DFT-PBEsol run on In₂Mg, (010) film, ~9 Å thick ({001} of the parent tetragonal lattice), outermost In replaced by Ga finished: theoretical band gap = 0.00 eV
PBE+D3(BJ) run on 2H-SnS₂ (P3̄m1, no. 164), sheet, layer count 3 finished: theoretical band gap = 1.50 eV [measured: SnS2 (P-3m1): band gap = 2.27 eV (monolayer)]
DFT-HSE06 run on triclinic NbTaY₃La₃O₁₄ (P1, no. 1) finished: theoretical band gap = 4.68 eV
DFT-PBE run on α-HgNa, (001) facet, 10.7 Å slab finished: theoretical band gap = 0.00 eV
rVV10 run on Cr, (111) film, about 11 Å thick finished: theoretical band gap = 0.00 eV
revPBE run on Fe₃C, (100) film, ~8 Å thick, outermost Fe replaced by Os finished: theoretical band gap = 0.00 eV
DFT-PBEsol run on hexagonal SnGe (P6₃mc, no. 186), (101̄0) facet, H-terminated 7.5 Å slab finished: theoretical band gap = 0.78 eV
PBEsol+D3 run on trigonal Sn₄S₄Te₃Se (P3m1, no. 156), sheet, layer count 2 finished: theoretical band gap = 0.00 eV
DFT-r2SCAN run on NiCo2Si6 (P-3m1), (11-20) surface, 5.6 Å film finished: theoretical band gap = 0.00 eV
MS2 run on insoluble anhydrite (CaSO₄), (100) facet, 10.5 Å slab finished: theoretical band gap = 6.10 eV
optB88-vdW run on tetragonal Bi₂OS₂ (P4/nmm, no. 129) finished: theoretical band gap = 0.91 eV [measured: band gap = 0.99 eV (tetragonal layered, CeOBiS2 type, powder, diffuse reflectance)]
DFT-PBE run on monoclinic TeSe₂ (C2, no. 5) finished: theoretical band gap = 0.53 eV
SCAN run on orthorhombic AlNi₄CoSi₄ (Cmmm, no. 65) finished: theoretical band gap = 0.00 eV
HSE06@PBE run on tetragonal AlIn₂Sb₃ (I4̄m2, no. 119), (100) facet, 9.1 Å slab finished: theoretical band gap = 1.24 eV
HSE06+D3(BJ) run on rock-salt CsI finished: theoretical band gap = 4.89 eV [measured: CsI (B2 (CsCl type), Pm-3m): band gap = 6.4 eV (at zero pressure)]
DFT-PBEsol run on h-ScN (P6₃/mmc, no. 194) finished: theoretical band gap = 0.33 eV [measured: ScN (Fm-3m): band gap = 0.9 eV]
DFT-PBEsol run on ZrTiO4 (Pmc21) finished: theoretical band gap = 2.80 eV [measured: ZrTiO4 (alloy, Pbcn): band gap = 3.65 eV (diffuse reflectance at room temperature)]
DFT (LDA) run on GaSb, (110) film, about 9 Å thick finished: theoretical band gap = 0.47 eV
BLYP run on cubic Cr₄CdZnS₈ (F4̄3m, no. 216) finished: theoretical band gap = 0.33 eV
DFT-PBE run on tetragonal Hf₂SrBaO₆ (I4̄2m, no. 121), (100) facet, 5.8 Å slab finished: theoretical band gap = 3.49 eV
r²SCAN0 run on Al4PSb3 (Amm2) finished: theoretical band gap = 1.97 eV
DFT-r2SCAN run on Cs2AgSbCl6 double perovskite (Fm-3m) finished: theoretical band gap = 1.61 eV
HSE06@PBE run on θ-Al₂O₃, (110) facet, 8.6 Å slab finished: theoretical band gap = 4.95 eV [measured: bulk Al2O3 (θ, C2/m): band gap = 7.4 eV]
PBE+D3(BJ) run on monoclinic MoW₂S₃Se₃ (Cm, no. 8), sheet, layer count 2 finished: theoretical band gap = 1.22 eV